Computed values

Si2S3O (C2) by r²SCAN => average lattice thermal conductivity at 300 K 14.12 W m⁻¹ K⁻¹, average lattice thermal conductivity of the isotopically pure crystal at 300 K 14.30 W m⁻¹ K⁻¹
calcium tin oxide (Cmcm), [100] axis strained by +2%, remaining dimensions unchanged by PBEsol => theoretical band gap 2.34 eV [expt.: unstrained CaSnO3 (Pnma): band gap = 4.6 eV (powder, diffuse reflectance)]
Cu$_{2}$InAlS$_{4}$ (I$\bar{4}$2m) by r²SCAN (remark: without LO-TO splitting) => highest Γ-point phonon frequency 452 cm⁻¹
Ru2Si3 (P-3m1) by PBEsol => atomic volume 13.9 Å^3/atom [expt.: Ru2Si3 (P-4c2): volume = 13.47 Å³/atom (diffraction)]
SrY$_{2}$F$_{8}$ (C2/m) by PET-MAD-S 1.6 (machine-learned potential) => formation energy from the elements -4.44 eV atom⁻¹
In$_{2}$SnGeBi$_{2}$ (Pm) by LDA (remark: doubtful: it includes the strain energy of another functional's geometry) => mixing energy relative to InSnBi and InGeBi in the I4mm structure 13.25 meV per atom
CaZn$_{3}$S$_{2}$Se$_{2}$ (R3m) by r²SCAN => mass density 4.037 g cm⁻³, mean nearest-neighbour distance 2.437 Å, cell parameter a 3.997 Å, c-axis length 40.87 Å, mean Ca-site bond distance (CN = 4) 2.714 Å
CsRbHOI (Cm) by HSE06+BSE => binding energy of the first direct exciton 0.768 eV, optical gap (lowest bright exciton) 3.951 eV, refractive index n at 589 nm with electron-hole interaction 1.808
ScAgSe$_{2}$ (R3m) by PBEsol => atomic volume 22.9 Å^3/atom
Si$_{3}$Ge$_{2}$Sn (P3m1), -2.4% axial strain in the [0001] direction by PBEsol => atomic volume 22.7 Å^3/atom
TlAgS (P$\bar{6}$m2) by MACE-MPA-0 (machine-learned potential) => formation energy from the elements -0.21 eV atom⁻¹ [expt.: TlAgS (phase not stated): formation enthalpy = -72.9 kJ/mol, or -0.252 eV/atom (298 K, EMF)]
CaZn$_{3}$S$_{4}$ (Amm2) by r²SCAN => mass density 3.410 g cm⁻³, mean nearest-neighbour distance 2.380 Å, cell parameter a 3.930 Å, unit-cell edge length b 7.998 Å, c-axis length 11.29 Å, mean Ca-site bond distance (CN = 4) 2.607 Å